Calculated properties

We ran r2SCAN on In₂La₅Lu [No. 47] and found that its volume is 31.6 Å³ per atom.

When Ba₂H₆Os [No. 225] is calculated with the Bethe-Salpeter equation (on r²SCAN's bands), the S_1 exciton binding energy (BSE) is 0.970 eV and the exciton singlet–triplet splitting is 145.5 meV.

When CdMg₂MoO₆ [No. 146] is calculated with an independent-particle absorption spectrum (r²SCAN, shifted to HSE06's gap), the Δn(589 nm) is 0.037, the real part of the complex refractive index at 589 nm is 2.35 and the calculated absorption onset relative to the band gap is 0.10 eV.

When beta-SnSe [Cmcm] is calculated with r2SCAN, the high-frequency dielectric constant ε_∞ is 21.98. Measurements on SnSe (Pnma) find an electronic permittivity of 18 (single crystal, along b, 295 K, far-infrared reflectance).

We ran r²SCAN+rVV10 on BrNdO [No. 166] (remark: 4f levels left out) and found that its calculated direct gap E_g^dir is 4.51 eV.

We ran r2SCAN on Lu(BF4)F2 [Pca21] and found that its high-frequency dielectric constant ε_∞ is 2.04, its lowest optical phonon frequency ω_opt(Γ) is 27 cm-1 and its top of the phonon spectrum at Γ with the LO–TO correction applied is 1177 cm-1.

We ran HSE06 on Cl₂FGeRb [No. 11] and found that its calculated direct gap E_g^dir is 5.29 eV.

When CaGeO₅Ti [No. 14] is calculated with r²SCAN with independent particles and HSE06's gap, the ε_∞ (IPA) is 3.88, the Abbe number is 27.9, the spread of the absorption onset energy E_onset between polarisations is 0.28 eV and the absorption coefficient at 589 nm is 0.00 per μm.

When GeI₃Rb [No. 161] is calculated with r2SCAN, the magnetic moment per atom is 0.00 μB/atom.

We ran r2SCAN on CdAl2Te4 [P-3m1] and found that its m_e* is 0.23 m_0.

We ran HSE06+D3 on BrCuTe₂ [No. 14] and found that its formation energy is -0.23 eV per atom.

When Ag₄As₂Sr [No. 166] is calculated with r2SCAN, the magnetic moment per atom is 0.00 μB/atom.

When BiClTe [No. 186] is calculated with r²SCAN+rVV10, the maximum zone-center phonon frequency (no LO–TO splitting) is 196 cm-1, the phonon frequency ω of the strongest Raman-active mode with 150 < ω < 450 cm⁻¹ is 153 cm-1, the Raman efficiency of the most intense line between 150 and 450 cm⁻¹ is 3554.8 10⁻⁹ per cm and steradian, the total Raman scattering efficiency in the 150–450 cm⁻¹ range (excluding LO modes) is 4269.1 10⁻⁹ per cm and steradian and the integrated intensity of the dominant Raman line in the 150 to 450 cm⁻¹ window normalised to the sum over all lines above 50 cm⁻¹ (LO lines excluded) is 30 %.

When NbP [I41md] is calculated with r2SCAN, the spectral bandwidth of optical hyperbolicity is 0.00 eV, the C* is 4, the L* is 76, the a* (CIE 1976 L*a*b*) is 1, the yellowness (b*) is 4 and the planar-surface α_s is 49 %.

When BiFO₃Te [No. 4] is calculated with r²SCAN+D4, the volume is 15.3 Å³ per atom.

We ran r2SCAN on cubic F₃MgNa and found that its high-frequency dielectric constant ε_∞ is 1.87, its lowest optical phonon frequency ω_opt(Γ) is -47 cm-1 and its top of the phonon spectrum at Γ with the LO–TO correction applied is 647 cm-1.

When TcW [No. 221] is calculated with r2SCAN, the density is 15.51 g/cm3, the energy relative to the most stable decomposition products is 52 meV per atom, the cohesive energy is 7.07 eV per atom and the electronic density of states at the Fermi level N(E_F) is 0.93 per eV per atom.

When Si6IBr2 [C2/m] is calculated with G0W0 with spin-orbit coupling, the calculated band-gap energy is 1.88 eV.

We ran r2SCAN on La₃NS₃ [No. 62] and found that its magnetic moment per atom is 0.00 μB/atom.

When BH₆LiRb₂ [No. 115] is calculated with r2SCAN, the calculated direct gap E_g^dir is 3.08 eV.

When Au₂Ca₃Ga₅Zn₄ [No. 71] is calculated with r2SCAN, the density is 7.08 g/cm3, the energy relative to the most stable decomposition products is 46 meV per atom, the cohesive energy is 2.83 eV per atom and the electronic density of states at the Fermi level N(E_F) is 0.33 per eV per atom.

We ran r2SCAN on CaF₆Zr [No. 11] (spin-restricted) and found that its calculated band-gap energy is 6.81 eV.

We ran r²SCAN+rVV10 on Pd₅Se₂Tl₂ [No. 123] and found that its density is 10.48 g/cm3, its energy relative to the most stable decomposition products is -4 meV per atom, its cohesive energy is 3.94 eV per atom and its electronic density of states at the Fermi level N(E_F) is 0.40 per eV per atom.

When LiOsP [P4/nmm] is calculated with r2SCAN, the volume is 15.4 Å³ per atom.

When Cl₂NaO₂Os [No. 38] is calculated with r2SCAN (remark: the magnetic order is undecided), the magnetic moment per atom is 0.03 μB/atom.

We ran phonons alone in PBEsol, at 300 K on Li₃PtSi [No. 160] and found that its 300 K mean free path of conduction electrons is 15.1 nm.

When S₆SbTa₂Tc [No. 12] is calculated with HSE06 with spin-orbit coupling, the E_g (HSE06+SOC) is 0.46 eV and the topological gap (HSE06) is 0.46 eV.

We ran r²SCAN+rVV10 with independent particles and HSE06's gap, at long wavelengths on CsI₃Si [No. 160] and found that its static birefringence Δn (IPA) is 0.019 and its independent-particle refractive index in the long-wavelength limit is 2.78.

When Ba3SrPd2 [P-3m1] is calculated with PBEsol, the density is 4.72 g/cm3 and the electronic density of states at the Fermi level N(E_F) is 0.45 per eV per atom.

We ran r2SCAN on CV₂Zn MAX phase and found that its ħω_p (r²SCAN) is 2.23 eV, its ρ(300 K) for 8 nm × 8 nm wire from r2SCAN is 85.5 uOhm cm, its phonon-limited resistivity at 77 K from the Ziman formula (r2SCAN) is 6.55 uOhm cm, its relative temperature coefficient of the electron-phonon resistivity, d(ln ρ)/dT, at room temperature is 0.41 % per K, its Drude relaxation time at room temperature (r2SCAN) is 17.2 fs and its resistivity ratio of the least conductive to the most conductive direction at the r2SCAN level is 1.04.

We ran r²SCAN with independent particles and HSE06's gap, at long wavelengths on As₃NaO₁₂Ti₂ [No. 167] and found that its static birefringence Δn (IPA) is 0.000 and its independent-particle refractive index in the long-wavelength limit is 1.83.

We ran r2SCAN on GeHRhSr [No. 129] and found that its magnetic moment per atom is 0.00 μB/atom.